We ran Meep, on r2SCAN+U with the gap of HSE06 on Ga2 Mn3 O8 (C2/m) and found that its wire-grid extinction ratio at 248 nm is 17.6 dB and its wire-grid transmittance at 248 nm is 56 %.
When ferroelectric orthorhombic hafnia is calculated with r2SCAN+rVV10, the energy of formation is -3.85 eV per atom. In experiments on HfO2 (phase not stated), the formation enthalpy is -1140 kJ/mol (298 K).
When Li2CdSnS4 (Pmn21) is calculated with derived from perturbation theory for the dielectric response (r2SCAN), the largest principal refractive index is 2.18 and the mean Born charge of Sn is 2.93 e.
When C2 Nb1 U1 (R-3m) is calculated with DFT-r2SCAN, the bulk modulus is 217 GPa.
When As1 O3 Sc1 (Pnma) is calculated with G0W0 with the Bethe-Salpeter equation (from r2SCAN), the energy of the lowest direct exciton by G0W0 and the Bethe-Salpeter equation is 4.14 eV and the calculated binding energy of the exciton that the optical gap counts is 0.48 eV.
We ran DFT-r2SCAN on Mg5 Y3 (110) (Cmmm) and found that its surface energy is 1.02 J/m².
We ran DFT-r2SCAN on Ba1 Cu2 Se2 (Pnma) and found that its calculated band gap is 0.99 eV. As measured, Ba1 Cu2 Se2 (Pnma) has an optical gap of 1.8 eV (roughly, at room temperature, by optical transmission and diffuse reflectance, on a polycrystal).
We ran DFT-r2SCAN on N2 Sc2 Zr1 (Immm) and found that its net moment is 0.00 μB per atom.
When Ga1 La5 Te4 (I4/m) is calculated with DFT-PBEsol, the bulk modulus is 59 GPa.
We ran r2SCAN+rVV10 on Ga1 Hf2 N1 (P6_3/mmc) and found that its density is 12.00 g/cm³, its energy above competing phases is 49 meV/atom, its cohesive energy is 6.57 eV/atom and its states at Fermi level is 0.28 per eV per atom.
When ordered In0.25Ga1.75O3 (P-1) is calculated with r2SCANh, the electronic permittivity is 3.64, the lowest optical vibration at Γ is 92 cm⁻¹ and the highest vibration at Γ, with the longitudinal shift is 802 cm⁻¹.
We ran r2SCAN+rVV10 on the (001) surface plane of zirconium trisulfide (ZrS3) (P2_1/m) and found that its ionization potential is 6.30 eV.
We ran DFT-r2SCAN on Bi3 O6 Y1 (Ia-3) and found that its net moment is 0.00 μB per atom.
We ran r2SCAN+rVV10 on CdZn3O4 (P-43m) and found that its lattice thermal conductivity along a at 300 K by the Boltzmann equation in r2SCAN is 15.84 W/(m K), its lattice thermal conductivity along b at 300 K by the Boltzmann equation in r2SCAN is 15.84 W/(m K), its lattice thermal conductivity along c at 300 K by the Boltzmann equation in r2SCAN is 15.84 W/(m K), its free path beyond which half of the heat is carried at 300 K by the Boltzmann equation in r2SCAN is 50.3 nm, its mean lattice thermal conductivity with one isotope of each element at 300 K by the Boltzmann equation in r2SCAN is 16.87 W/(m K) and its share of the heat-carrying phonons' scattering that is by four-phonon collisions at 300 K by the Boltzmann equation in r2SCAN is 14.3 %.
We ran HSE06+D3 on Bi3InTe6 (R3m) and found that its volume is 31.6 Å³ per atom.
We ran r2SCAN+U on Mn1 Ni1 O6 Pr2 (P2_1/c) and found that its share of the positive part of the expansion at 300 K that modes with a negative Grüneisen parameter cancel, by r2SCAN+U is 0.00 % and its mean linear thermal expansion at 300 K in the full quasi-harmonic approximation by r2SCAN+U is 7.3 10⁻⁶/K.
We ran DFT-r2SCAN on MnPt2 (I41/amd) and found that its volume is 14.9 Å³ per atom.
We ran DFT-r2SCAN on S2 Sc4 Si1 (Cmcm) and found that its net moment is 0.00 μB per atom.
We ran DFT-r2SCAN on O1 Sr1 Te1 Zn1 (P6_3mc) and found that its electronic permittivity by r2SCAN is 5.45.
When Se2 Ta2 Te1 (P2_1/m) is calculated with r2SCAN+rVV10, the volume is 21.5 Å³ per atom.
We ran DFT-r2SCAN on forsterite (magnesium orthosilicate) and found that its electronic permittivity by r2SCAN is 2.73.
We ran r2SCAN, for the best-conducting or the mean polarisation on Al2 W1 Zn1 (I4/mmm) (wavelength: 633, thickness: 10) (remark: above a zero of ε1 at 0.47 eV that is too damped to count) and found that its energy of the lowest plasmon for the best-conducting or the mean polarisation is 18.64 eV.
We ran r2SCAN+rVV10 on Hf3ZnN (Cmcm) and found that its highest plasma frequency of any direction is 5.40 eV.
We ran PBEsol, from the optical spectrum on Ga1 Ge3 Pr4 (Pmm2) (wavelength: 633, thickness: 10) and found that its plasma energy of the free electrons is 2.99 eV.
When ScSbTe3 (Pnma) is calculated with r2SCAN, on the structure from r2SCAN+rVV10, of the electrons alone, at long wavelengths, the refractive index in r2SCAN is 3.582 and the birefringence in r2SCAN is 0.351.
We ran DFT-r2SCAN on Co1 Fe4 Th1 (P-6m2) and found that its shear modulus is 61 GPa and its Young's modulus is 159 GPa.
When bismuth(III) telluride (Bi2Te3) (C2/m) is calculated with r2SCAN+rVV10, the lowest optical vibration is 26 cm⁻¹ and the highest vibration at Γ, with the longitudinal shift is 145 cm⁻¹.
When Cu2 S2 Si1 Te2 Zn1 (C2) is calculated with AMSET without the carriers' screening of phonons (r2SCAN's bands fitted to HSE06's, with spin-orbit coupling), the mobility of electrons at 300 K by AMSET is 465 cm²/(V s), the peak power factor with electrons at 300 K by AMSET is 11.4 μW/(cm K²), the Seebeck coefficient with 10¹⁹ electrons per cm³ at 300 K by AMSET is -182 μV/K, the peak figure of merit with electrons at 300 K for an assumed lattice is 0.25, the mobility of electrons at 300 K by AMSET along the second-best axis is 470 cm²/(V s) and the rate at which polar phonons scatter electrons in the pure crystal at 300 K is 15.0 per ps.
We ran DFT-r2SCAN on C2 In1 Ti3 (P6_3/mmc) and found that its volume is 13.4 Å³ per atom.
We ran DFT-HSE06 on lanthanum diselenide (LaSe2) (P2_1/c) (temperature: 300) and found that its lattice thermal conductivity in its best direction at 300 K by the Boltzmann equation in HSE06 is 2.44 W/(m K), its mean lattice thermal conductivity with one isotope of each element at 300 K by the Boltzmann equation in HSE06 is 2.36 W/(m K), its share of the heat-carrying phonons' scattering that is by four-phonon collisions at 300 K by the Boltzmann equation in HSE06 is 7.8 %, its free path beyond which half of the heat is carried at 300 K by the Boltzmann equation in HSE06 is 14.5 nm, its lattice thermal conductivity along a at 300 K by the Boltzmann equation in HSE06 is 2.42 W/(m K) and its lattice thermal conductivity along b at 300 K by the Boltzmann equation in HSE06 is 2.44 W/(m K).
We ran phonons at Γ and the response to a field (r2SCAN+rVV10) on Ca2 O1 Sb2 Sr2 (I4/mmm) and found that its static permittivity, as AMSET was given it is 17.1 and its polar phonon's effective energy is 27 meV.
We ran DFT-r2SCAN on Ba5Pa3O12 (P21/c) (remark: the magnetic order is undecided) and found that its net moment is 0.05 μB per atom.